[HSE06 hybrid DFT] hafnium disulfide (space group C2/m, no. 12): computed VBM–CBM gap = 1.67 eV [experimental value: HfS2 (1T octahedral layered, P-3m1): band gap 1.96 eV]
[GGA-PBEsol] AsS2Y3 (space group P-3m1, no. 164): elastic constant C33 = 143.6 GPa, elastic constant C44 = 81.33 GPa, direction-averaged ω_p = 4.903 eV, ω_p (basal plane) = 5.064 eV, ω_p ∥ c = 4.565 eV, directionally averaged resistivity–mean free path product = 15.89 10⁻¹⁶ Ω m²
[r²SCAN+rVV10] CdS2Se2Zn3 (space group Amm2, no. 38): E_form = -0.86 eV atom⁻¹
[PET-MAD-S 1.6 (machine-learned potential)] Mo3Si2 (space group P4/mbm, no. 127): E_form = -0.23 eV atom⁻¹
[r2SCAN meta-GGA] CInNSi (space group P3m1, no. 156): elastic constant C13 = 79.16 GPa, elastic constant C33 = 439.1 GPa, elastic constant C44 = 78.03 GPa, ν_H = 0.250, empirically predicted hardness H_V = 15.88 GPa, polycrystalline longitudinal sound velocity = 7.534 km s⁻¹
[HSE06 hybrid DFT] ordered NbAs0.125P0.875 (space group Cmm2, no. 35), (010) biaxial strain, ε = +1.6%: V/N = 16.1 Å3/atom
[EV93] BaSrGa4O8 (space group P-31m): computed VBM–CBM gap = 3.38 eV
[r²SCAN+D4] Cl5Cs2In (space group I4mm, no. 107) (remark: doubtful): directionally averaged hole effective mass (harmonic mean) = 2.711 m_e
[GAM] CsNa2NbO4 (space group I-42m, no. 121): computed VBM–CBM gap = 3.78 eV
[PBEsol+DMFT] Ir3RuSc6Tl2 (space group I4mm, no. 107): computed VBM–CBM gap = 0.00 eV
[PET-MAD-S 1.6 (machine-learned potential)] BiF2Pb2SbZn2 (space group P4mm, no. 99): E_form = -0.92 eV atom⁻¹
[r2SCAN meta-GGA] Al3As4GaIn2P2 (space group Cm, no. 8), 2 GPa: V/N = 23.2 Å3/atom
[GGA-PBEsol] Al6AsN5 (space group P31m): V/N = 11.9 Å3/atom
[GGA-PBEsol] AlGa5N6 (space group P3m1, no. 156): computed E_g^dir = 2.115 eV
[SG4] yttrium orthovanadate (space group Cmcm, no. 63): V/N = 14.8 Å3/atom [experimental value: YVO4 (I41/amd): volume 13.28 Å³/atom (diffraction)]
[GGA-PBEsol] BaGaGeF (space group P4/nmm): V/N = 21.4 Å3/atom